Simulation summary

## Al₃Cu₂Pt in P3̄m1, trigonal
HSE06 results
electronic density of states near the Fermi level (within about 0.2 eV): 0.163 states/eV per atom

## CdO in Fm-3m, -4.5% uniaxial strain along [001], other dimensions held
HSE06 results
computed smallest valence-to-conduction band gap at the same k-point: 2.448 eV
elastic strain energy: 22.21 meV per atom
tension-positive uniaxial stress: -12.80 GPa
observed: unstrained CdO (rocksalt, Fm-3m): smallest direct gap = 2.3 eV (optical band gap)

## CoPtNi2Al4 in I4mm
HSE06 results
E_form: -0.72 eV/atom

## FeMg₂NPd in P4/mmm, tetragonal
PBEsol results
electronic density of states near the Fermi level (within about 0.2 eV): 0.480 states/eV per atom
spin polarisation in the vicinity of the Fermi level: -7.09 %
highest spin moment of any atom: 0.165 μ_B

## Na₂Se₄SiSr in I4̄2m, tetragonal
PBEsol results
volume: 26.4 Å³/atom

## NiSTl in C2/m, monoclinic
PBEsol results
Debye temperature from elastic wave velocities: 120.5 K

## CsRbMgI4 in Cmcm
r2SCAN+rVV10 results
remark: doubtful: it includes the strain energy of another functional's geometry
energy relative to the ordered I4mm structure: 0.549 meV per atom

## CuAlSTe in I212121
r2SCAN0 results
computed smallest valence-to-conduction band gap at the same k-point: 2.628 eV

## CrTi5HfN7 in R3m
PBEsol results
net magnetization: 0.15 μ_B/atom

## cubic calcium metasilicate perovskite
GAM results
Voigt–Reuss–Hill shear modulus: 136.3 GPa
Hill Young's modulus EH: 335.6 GPa
elastic stiffness constant C11: 306.4 GPa
elastic stiffness constant C12: 158.1 GPa
elastic stiffness constant C44: 204.8 GPa

## NbSe₂ (niobium diselenide) in P6₃mc, hexagonal, under uniaxial strain of +1% in the [112̄0] direction
r2SCAN+D3(BJ) results
mean ε_trans: -0.245 %

## Ba₃Ge₄ in Cmmm, orthorhombic, -1.5% isotropic strain within the (001) plane
r²SCAN results
volume: 31.0 Å³/atom
observed: unstrained Ba3Ge4 (Cmmm): volume = 31.12 Å³/atom (diffraction)

## In2GaS in Cmcm, -2% biaxial strain in the (010) plane
r2SCAN+SOC results
electronic density of states near the Fermi level (within about 0.2 eV): 0.325 states/eV per atom

## Al₄As₃Ga₂P₃ in Pm, monoclinic, -1.5% isotropic strain within the (001) plane
r²SCAN results
harmonic mean of the directional hole effective masses: 0.270 m0
elastic strain energy: 5.816 meV per atom
average in-plane stress (σxx + σyy)/2 (tensile > 0): -2.934 GPa

## NbAs₂ (niobium diarsenide) in C2/m, monoclinic, -2% isotropic strain within the (100) plane
PBEsol results
computed Eg: 0.00 eV
observed: unstrained NbAs2 (C2/m): band gap = 0 eV (a metal, no gap)

## Ru₄TaW₄ in I4/mmm, tetragonal
SevenNet-0 (machine-learned potential) results
Voigt–Reuss–Hill shear modulus: 25.99 GPa
Hill Young's modulus EH: 75.78 GPa
elastic stiffness constant C11: 340.5 GPa
elastic stiffness constant C12: 286.7 GPa
elastic stiffness constant C13: 295.4 GPa
elastic stiffness constant C33: 298.5 GPa